Simulation summary

Task: estimate the PBEsol result for Zn₂Au₂Ba₃As₄ (P3̄m1, no. 164) (+1.5% uniaxial strain along [1-100]).
Answer: volume 25.5 Å³/atom

Q: What does HSE06 give for Pb5SnS6 (P-3m1)?
A: The volume is 26.2 Å³/atom.

Task: estimate the SG4 result for Nb₄Zr (C2/m, no. 12) (on the lattice of TiNb4).
Answer: density of states within about 0.2 eV of the Fermi level 1.532 states/eV per atom

Q: What does N12 give for NbNiCu2 (Pmmn)?
A: The density of states within about 0.2 eV of the Fermi level is 0.631 states/eV per atom.

Task: estimate the HSE06 result for Pt₂Co (Immm, no. 71) (on the lattice of RhPt2).
Answer: net moment 0.98 μB/atom

Task: estimate the LDA result for GaAl2Sb3 (P3m1) (at 6 GPa).
Answer: volume 25.8 Å³/atom

Q: What does PBEsol give for PbAg₂Se₂O₈ (R3̄m, no. 166) (remark: doubtful)?
A: The hole mass (harmonic mean over directions) is 3.616 m_e.

Q: What does r²SCAN+rVV10 give for L12 TiPd3 (Pm-3m) (+1.5% biaxial strain in the (111) plane)?
A: The volume is 15.0 Å³/atom.
When unstrained TiPd3 (Pm-3m) is measured, the volume is 13.94 Å³/atom (diffraction).

Task: estimate the r2SCAN result for WZ indium monophosphide (+1.5% uniaxial strain along [1-100]).
Answer: lowest optical phonon at the zone centre (negative if imaginary) 54.06 cm⁻¹, mean lattice thermal conductivity at 300 K 69.93 W/(m K), lattice thermal conductivity across the c axis at 300 K 70.87 W/(m K), lattice thermal conductivity along the c axis at 300 K 68.06 W/(m K) and mean lattice thermal conductivity at 300 K with a single isotope of each element 70.51 W/(m K)
When InP (zincblende, F-43m) is measured, the thermal conductivity is 0.67 W/(cm K), or 67 W/(m K) (300 K, n-type, 7e15 to 2e17 cm-3, macrocrystalline). When unstrained InP (zincblende, F-43m) is measured, the thermal conductivity is 70 W/(m K) (298 K).

Task: estimate the r²SCAN+SOC result for In₅Ag (P6̄2m, no. 189).
Answer: volume 24.5 Å³/atom

Task: estimate the PET-OMAD-S (machine-learned potential) result for GaYN₂ (P4̄m2, no. 115) (remark: without LO-TO splitting).
Answer: top optical phonon 590 cm-1

Q: What does PET-MAD-S 1.6 (machine-learned potential) give for CdHgBe2Te4 (P3m1)?
A: The volume is 28.8 Å³/atom.

Q: What does HSE03 give for RhMn₂Ge (P4/mmm, no. 123)?
A: The computed band gap is 0.00 eV.

Q: What does r2SCAN give for Hg₂SnSe₂Te (Imm2, no. 44) (remark: doubtful: it relaxed to a cell whose proportions differ from the given one's by over 8%)?
A: The elastic Debye temperature is 125.8 K.

Q: What does rev-vdW-DF2 give for VTa₂C (P6₃/mmc, no. 194) (on the lattice of Ta2AlC)?
A: The computed band gap is 0.00 eV.

Q: What does PBEsol give for SrSnP2O8 (P-3)?
A: The elastic constant C33 is 82.13 GPa, the elastic constant C44 is 32.14 GPa, the Poisson's ratio (Hill average) is 0.231, the longitudinal speed of sound in a polycrystal is 4.754 km/s, the transverse speed of sound in a polycrystal is 2.811 km/s and the elastic Debye temperature is 397.0 K.

Q: What does PET-MAD-S 1.6 (machine-learned potential) give for SnPt₂SiS₂ (P2₁, no. 4)?
A: The shear modulus (Hill average) is 75.15 GPa, the Young's modulus (Hill average) is 188.6 GPa, the highest zone-centre vibration of the computed cell is 378.7 cm⁻¹, the energy of mixing from PtSiS and PtSnS in the Pca21 structure is 46.24 meV/atom, the Poisson's ratio (Hill average) is 0.255 and the longitudinal speed of sound in a polycrystal is 4.971 km/s.

Q: What does HSE06 give for CaNb2O6 (C2/m) (remark: without LO-TO splitting)?
A: The top optical phonon is 887 cm-1.
When CaNb2O6 (Pbcn) is measured, the highest zone-centre phonon is 904 cm⁻¹ (powder, FT-Raman at room temperature).

Task: estimate the r²SCAN+D4 result for AcRbSe₂ (P6₃/mmc, no. 194).
Answer: volume 36.3 Å³/atom

Task: estimate the CHGNet 0.3.0 (machine-learned potential) result for SnScMg₂ (P4/mmm, no. 123) (+1.2% biaxial strain in the (001) plane).
Answer: energy relative to the unstrained cell 0.422 meV/atom and mean in-plane stress, positive in tension 0.294 GPa

Q: What does GLLB-SC give for CuAu-ordered AlGaN2 (P-4m2)?
A: The computed band gap is 4.53 eV.

Task: estimate the r2SCAN result for Cu (Fm-3m) (+1.5% biaxial strain in the (110) plane, other dimensions held) (remark: doubtful: two programs disagree under PBEsol).
Answer: energy relative to the unstrained cell 5.982 meV/atom

Q: What does HSE06 give for In₄Cu₂Fe (I4/mmm, no. 139) (remark: not the ground state)?
A: The bulk modulus is 66 GPa.

Q: What does PBEsol give for Mg₅S₄Te (I4̄m2, no. 119) (+2.25% biaxial strain in the (001) plane) (remark: without LO-TO splitting)?
A: The top optical phonon is 362 cm-1.

Task: estimate the r²SCAN+rVV10 result for InV₃C₂ (P6₃/mmc, no. 194).
Answer: density of states within about 0.4 eV of the Fermi level 0.594 states/eV per atom

Q: What does r2SCAN give for CsMgAgO2 (Cmme)?
A: The computed smallest direct gap is 1.810 eV.

Task: estimate the r²SCAN+SOC result for WAlB (Cmcm).
Answer: density of states within about 0.2 eV of the Fermi level 0.197 states/eV per atom

Task: estimate the r2SCAN result for Cu₄Zr₆TiSc (I4mm, no. 107).
Answer: lattice constant a 4.483 Å, lattice constant c 22.35 Å, density 6.611 g/cm³, mean distance to the nearest neighbour 2.813 Å, shortest distance from Sc to its first shell of neighbours 2.706 Å and longest distance from Sc to its first shell of neighbours 2.706 Å

Q: What does HSE06+D3(BJ) give for Hg₂AsI₂ (P1̄, no. 2) (at 6 GPa)?
A: The computed band gap is 1.26 eV.

Q: What does PET-MAD-S 1.6+D3(BJ) (machine-learned potential) give for AsSeCl (C2/m, no. 12) (remark: without LO-TO splitting)?
A: The top optical phonon is 271 cm-1.

Q: What does PET-MAD-S 1.6 (machine-learned potential) give for CuGa3P2Te2 (P-4m2) (remark: without LO-TO splitting)?
A: The top optical phonon is 349 cm-1.

Task: estimate the rVV10 result for PtSnTiS₆ (P3m1, no. 156).
Answer: energy of formation -0.78 eV/atom